When a (100)-oriented SrCuV2O7 surface (Pnma) (Sr-terminated, with 2 O beneath) is calculated with r2SCAN, the site-projected magnetic moment of the outermost Cu atoms is 0.68 Bohr magnetons. We ran r²SCAN+U on a (01-1) slab of rhodonite (MnSiO3) (P-1) (terminated by a half layer of O, with Mn (out of MnO), O (out of MnO), a half layer of O and Si beneath, from the bulk band edges) and found that its ionization potential (IP) is 6.3 eV. We ran r2SCAN on the (101) surface of α-ZnP2 (P43212) (ending in Zn (out of ZnP) over P (out of ZnP) and P) and found that its energy separation of unfilled surface states below the conduction-band bottom is 0.75 eV and its direction-averaged surface stress (tensile positive) is 0.5 N/m. When Sc4C2F3 (P-3m1) is calculated with r²SCAN+rVV10, the monolayer thickness between outermost atomic centers is 10.24 Å, the layer strain upon isolation from the bulk is 0.0 %, the repeat distance per layer in the bulk is 12.46 Å and the shortest interatomic distance between layers is 2.92 Å. We ran r²SCAN+rVV10 with HSE06 band edges on interstitial H in Al2SbAs (I-42d) (in the growth that favours it most) and found that its E_f(q = +1, E_F = E_VBM) is 1.17 eV and its E_f(q = -1, E_F = E_VBM) is 2.50 eV. When a (100)-oriented Sr2Zn4InGe3 surface (P-4m2) (SrZn2Ge2-terminated, with SrZn2InGe beneath and, on the other side, SrZn2InGe-terminated, with SrZn2Ge2 beneath) is calculated with r2SCAN, the mean E_surf is 0.78 J/m² and the average isotropic surface stress (positive = tensile) is 1.5 N/m. When a Cl dopant on an O site in Ga4SiO8 (C2/m) (4i Wyckoff site with reduced coordinates (0.35, 0, 0.54)) is calculated with HSE06, the trap level E_t − E_v (+/0) is 3.79 eV, the trap depth E_c − E_t (+/0) is 0.80 eV, the trap level E_t − E_v (0/-) is 4.18 eV and the trap depth E_c − E_t (0/-) is 0.41 eV. We ran r²SCAN+rVV10 on a (010)-oriented BaAu2SnS4 surface (C2221) (Ba-terminated, with 2 S beneath) and found that its outward relaxation of surface Ba atoms relative to the slab center is -0.54 Å. When an As dopant on a Ge site in GeS (P21/m) (at the defect's most favorable μ limit) is calculated with r²SCAN+rVV10 with HSE06 band edges (remark: The perfect crystal gains by a distortion that a defect or a carrier set off in another calculation, so it is probably unstable at 0 K, and these numbers are for the undistorted form), the formation energy for E_F in the middle of the band gap is 1.10 eV. When a (100)-oriented In2Se5 surface (I4/m) (terminated by 2 Se, with In2Se beneath, from the bulk band edges) is calculated with r²SCAN+rVV10, the E_vac − E_CBM is 4.8 eV. When InSnS3 (P-31m) is calculated with r²SCAN+rVV10, the single-layer ionization energy (IE) is 6.09 eV, the electron affinity (EA) of a single layer is 4.71 eV, the monolayer thickness between outermost atomic centers is 3.42 Å, the layer strain upon isolation from the bulk is 0.0 %, the repeat distance per layer in the bulk is 6.72 Å and the shortest interatomic distance between layers is 3.71 Å. When a Pm dopant on a Pb site in beta-PbO is calculated with HSE06 (remark: 4f levels left out), the trap level E_t − E_v (+/0) is 2.96 eV and the trap depth E_c − E_t (+/0) is 0.00 eV. When an O vacancy in Sn(SO3)2 (P21/c) (atomic position 4e: 0.27, 0.16, 0.21) is calculated with DD-RSH-CAM, the trap level E_t − E_v (-/2-) is 4.87 eV and the trap depth E_c − E_t (-/2-) is 1.59 eV. When a (11-20)-oriented Chevrel-phase YbMo6S8 surface (terminated by a half layer of S, with a half layer of S and Mo beneath) is calculated with r2SCAN, the surface energy γ is 0.5 J/m². When wurtzite InAs is calculated with r²SCAN+rVV10, the ΔE_f is -0.4 eV atom⁻¹. Experimentally, InAs (F-43m) has a formation enthalpy of -60 kJ/mol (at 298 K, by tin solution calorimetry). We ran HSE06 on a P dopant on an O site in Pb2ZrTiO6 (R3m) (9b (0.18, 0.82, 0.8)) (remark: further charges may be stable) and found that its trap level E_t − E_v (3+/-) is 2.40 eV and its trap depth E_c − E_t (3+/-) is 1.50 eV. When a Na vacancy in KNa2YSi6O15 (Imma) is calculated with r²SCAN with HSE06 band edges (remark: further charges may be stable), the trap level E_t − E_v (0/-) is 1.88 eV and the trap depth E_c − E_t (0/-) is 4.83 eV. We ran r²SCAN with HSE06 band edges on the O self-interstitial in ZnTa2O6 (Pbcn) (at the defect's most favorable μ limit) (remark: further charges may be stable) and found that its formation energy for E_F in the middle of the band gap is 3.13 eV. We ran r2SCAN on P interstitial migration in MgO (triply positive) and found that its ΔE_m for 3D migration is 1.87 eV. We ran HSE06 on a N dopant on an O site next to a La dopant on a Zr site in zircon-type ZrSiO4 and found that its binding energy (E_F at midgap, positive = bound) is -0.62 eV, its binding energy (Fermi level at the host's own trapped electron's level, positive = bound) is -0.62 eV and its binding energy (neutral defects, positive = bound) is 1.38 eV. We ran r2SCAN on a (001)-oriented La3CuN3 surface (P4/mmm) (LaN-terminated, with Cu beneath) and found that its WF is 3.0 eV. We ran r2SCAN on a Zr dopant on a Ga site next to a N dopant on an O site in β-Ga2O3 (C2/m) and found that its energy of the lowest-lying structure found with net charge 0 and pair distance 3.64 Å, referenced to the closest pair is -0.01 eV. We ran r²SCAN with HSE06 band edges on a F vacancy in PtF4 (Fdd2) (16b site (0.12, 0.09, 0.78), under growth conditions most favorable to the defect) (remark: further charges may be stable) and found that its formation energy for E_F in the middle of the band gap is 0.52 eV. When a Sn dopant on an In site in AgZn2InS4 (I-42m) (at the defect's most favorable μ limit) is calculated with r²SCAN with HSE06 band edges (remark: further charges may be stable), the E_f(q = +1, E_F = E_VBM) is -0.79 eV and the E_f(q = -1, E_F = E_VBM) is 3.07 eV.